Simulation summary

According to LDA, ZrNi4Sb2 (#136) has a compression modulus of 176 GPa.

Measurements on BeO (P63mc) find a band gap of 10.59 eV (ground-state structure, not zinc-blende; at Γ) and a band gap of 10.59 eV (ground-state structure, not zinc-blende). At the QSGW with the vertex level, wurtzite BeO (#186) shows an Eg (QSGW with vertex corrections) of 11.56 eV and a vertex-corrected QSGW direct band gap of 11.56 eV.

In experiments on ZrW2O8 (P213), the band gap is 4.0 eV. At the HSE level, ZrW2O8 (P213) shows a theoretical direct gap Eg^dir of 5.27 eV.

According to HSE06+D3, PbCd7Cl12F6 (#149) has a theoretical band gap including spin-orbit coupling of 3.16 eV, a ρ of 4.59 g/cm³ and a formation energy with respect to competing phases of 32 meV per atom.

At the r²SCAN level, Y2FeIr5B2 (#127) shows a shear modulus μ of 98 GPa and an E of 255 GPa.

At the r²SCAN+rVV10 level, the (0001) surface of WSi2N4 (R3m) shows a surface energy γ of 0.2 J/m².

At the r²SCAN level, ErMo15C8 (#8) shows a ΔEf of -0.1 eV per atom.

According to r²SCAN, a (10-11)-oriented V3Ga2N2 surface (#187) has a surface energy γ of 1.4 J/m².

At the r²SCAN level, SrZr2CN2 (R-3m) shows a volume of 14 Å^3/atom.

According to HSE, SmGaO3 (#167) (remark: 4f levels left out) has a theoretical band-gap energy of 5.8 eV.

At the r²SCAN+rVV10 level, Tb7As3Se6 (P-31m) shows a volume of 27 Å^3/atom.

At the GGA-PBEsol level, B1 ZrN shows a net magnetic moment μ of 0.0 Bohr magnetons per atom.

At the r²SCAN level, Ta4Zn2C3 (#164) shows an average surface energy of the equilibrium crystal shape of 1.25 J/m², a dominant facet family's share of the equilibrium crystal shape (ECS) area of 50 %, a flatness of the minimum-surface-energy crystal shape of 2.39, a particle elongation (Gibbs–Wulff construction) of 1 and a formation energy at a particle size of 5 nm of -0.320 eV per atom.

According to HSE, TiNb(PO4)3 (#161) has a volume of 14 Å^3/atom.

At the PBE0 level, GdY2Sc3O6(O2)3 (#8) (remark: the magnetic order is undecided) shows a largest local moment of 6.84 μB, a net magnetization of 0.38 T and a FM stabilisation energy against the most favourable competing order of 0.0 meV per magnetic atom.

At the r²SCAN level, TlSi15As (#156) shows a volume of 21 Å^3/atom.